Simulation summary

Compound  Space group  System  Theory  Result  expt.
BiInS3  Cmc21  -  r²SCAN  calculated minimum direct energy gap 2.026 eV  BiInS3 (Pnma): band gap = 1.3 eV (film, 500 nm, optical absorption)
TiTa  P4/nmm, no. 129  (100) in-plane biaxial strain of -1.5%  SevenNet-l3i5 (machine-learned potential)  ΔE vs. the undeformed cell 1.698 meV/atom; average in-plane normal stress (+ tensile, − compressive) -0.990 GPa  -
InRu2Y3  P4/mmm, no. 123  uniaxial strain ε = -1% along [100]  HSEsol  density of states N(E) averaged over approximately EF ± 0.2 eV 0.409 states/eV per atom; ΔE vs. the undeformed cell 1.046 meV/atom; applied uniaxial stress (σ > 0 for tension) -1.434 GPa  -
NiLi2Br5  Cm, no. 8  (010) in-plane biaxial strain of +0.8%  r²SCAN  maximum atom-resolved spin moment 0.737 Bohr magnetons  -
sulphur trioxide  P-421c, no. 114  under 1 GPa pressure  PBEsol+D3  calculated minimum direct energy gap 5.939 eV  -
BaRh3Sn2  P6/mmm  -  AM05  density of states N(E) averaged over approximately EF ± 0.2 eV 0.368 states/eV per atom  -
KPH  P1, no. 1  uniaxial strain ε = -1.5% along [100]  PBEsol  largest K–ligand distance in the first coordination shell 2.697 Å; strain averaged over the two transverse directions 0.217 %  -
TiAg4GeSe2Te4  Cm, no. 8  -  PET-MAD-S 1.6 (machine-learned potential)  lowest zone-center optical phonon frequency (negative if imaginary) 21.59 cm⁻¹  -
calcium metaniobate  C2/m, no. 12  -  LDA  calculated band-gap energy 3.67 eV  -
Fe3MnSi4  R3, no. 146  -  r²SCAN  density of states N(E) averaged over approximately EF ± 0.2 eV 0.562 states/eV per atom; spin polarisation of the electronic states near the Fermi level -78.27 %; maximum atom-resolved spin moment 2.009 Bohr magnetons  -
Ta2Na2Se3S  P3m1, no. 156  -  r²SCAN  calculated minimum direct energy gap 1.210 eV  -
ordered MoSn0.5Ge0.5  R3m, no. 160  -  PBEsol  heat of formation 0.22 eV atom⁻¹  -